Simulation summary

Within r²SCAN, the Lu-Au compound LuAu₅ in F4̄3m is found to have a V/N of 19.1 Å³ per atom.

Within GGA-PBEsol, AlInS₃Se₃Zn₃ in P1 is found to have an electron effective mass m* of 0.17 m0.

In the lab, Mo2N (I41/amd) shows a volume of 11.76 Å³/atom (diffraction). Mo₂N (molybdenum nitride) in R3̄m was studied in AM05, where its V/N equals 11.8 Å³ per atom.

Within DFT-LDA, FeB-type TiSi in Pnma (-0.5% biaxial strain in the (001) plane) is found to have a density of states within about 0.2 eV of the Fermi energy of 0.317 states/eV per atom.

BaZrTe3 in Cmmm was studied in GGA-PBEsol, where its calculated electronic band gap equals 0.00 eV.

Within PET-OMat-S (machine-learned potential), the Mn-Ir-Sn compound Mn₂IrSn in F4̄3m (remark: not the ground state) is found to have an E_f of -0.05 eV per atom.

Cd₂V₂O₇ (cadmium vanadium oxide) in C2/m was studied in r²SCAN, where its shear modulus (VRH average) equals 29.65 GPa, its VRH Young's modulus equals 80.60 GPa, its Poisson's ratio (Voigt–Reuss–Hill average) equals 0.359, its longitudinal wave velocity of the polycrystalline aggregate equals 5.375 km s⁻¹ and its speed of sound (shear waves, polycrystal) equals 2.520 km s⁻¹.

CsRbSn₂O₃ (cesium rubidium tin oxide) in C2 was studied in r2SCANh, where its calculated electronic band gap equals 2.27 eV.

the Ag-Cu-Al compound Ag₂CuAl₉ in P3̄m1 was studied in r2SCAN+SOC, where its V/N equals 15.9 Å³ per atom.

the Nb-Pt-Au compound Nb₂PtAu in P4/mmm was studied in PET-OMat-S (machine-learned potential), where its shear modulus (VRH average) equals 82.87 GPa, its VRH Young's modulus equals 217.8 GPa, its elastic modulus C11 equals 251.8 GPa, its elastic modulus C12 equals 163.2 GPa, its elastic modulus C13 equals 156.7 GPa and its elastic modulus C33 equals 302.8 GPa.

Within HSE, AlInW₂O₈ (aluminum indium tungsten oxide) in P3̄m1 is found to have a ρ_calc of 5.181 g/cm³, a mean distance to the closest neighbouring atom of 1.881 Å, a lattice parameter along the a axis of 5.584 Å, a c-axis lattice parameter of 7.567 Å and an average nearest-neighbor distance at the 6-coordinate Al site of 1.890 Å.

B2NP in P-4m2 (at 6 GPa) was studied in PBE0, where its calculated electronic band gap equals 2.07 eV.

LaPRu₂Si in I4mm was studied in AM05, where its E_f equals -1.02 eV per atom.

Within OFR2, MoV2C2 in R-3m is found to have a density of states within about 0.2 eV of the Fermi energy of 0.747 states/eV per atom.

the Mg-Sc-Ag compound Mg₂Sc₃Ag in P4/mmm was studied in r²SCAN, where its E_f equals -0.13 eV per atom.

BaSrCdSb₂ (barium strontium cadmium antimonide) in Cm was studied in SevenNet-0 (machine-learned potential) (remark: doubtful: it relaxed to a cell whose proportions differ from the given one's by over 8%), where its V/N equals 37.5 Å³ per atom.